LiBi2NbO6 [R3], R3 order with 71% unlike pairs
functional: PBEsol
remark: doubtful: a label or description may not fit the structure that was computed
average volume per atom: 13.1 Å^3/atom

Zn8In [I4/mmm]
functional: LDA
calculated band-gap energy: 0.00 eV

Y2Ga2Sn2N [I4/mmm]
functional: PET-MAD-S 1.6 (machine-learned potential)
lowest zone-center optical phonon frequency (negative if imaginary): 66.08 cm⁻¹

C7H9NO2Se [P1], +2.4% uniaxial strain along [001]
functional: HSE06+D3
calculated band-gap energy: 5.22 eV

TiS (titanium(II) sulfide) [I4_1md]
functional: PBEsol
average volume per atom: 14.3 Å^3/atom
experiment: TiS (R-3m): volume 14.86 Å³/atom (diffraction)

MnCoPtAu6 [Cm]
functional: SevenNet-0 (machine-learned potential)
remark: without LO-TO splitting
highest optical phonon frequency at Γ: 156 cm⁻¹

IrRuNiSi3 [Pm]
functional: HISS
density of states within about 0.4 eV of the Fermi energy: 0.227 states/eV per atom

PtAu [R-3m]
functional: LDA
density of states within about 0.2 eV of the Fermi energy: 0.575 states/eV per atom
Fermi velocity averaged over the Fermi surface: 6.578 10⁵ m/s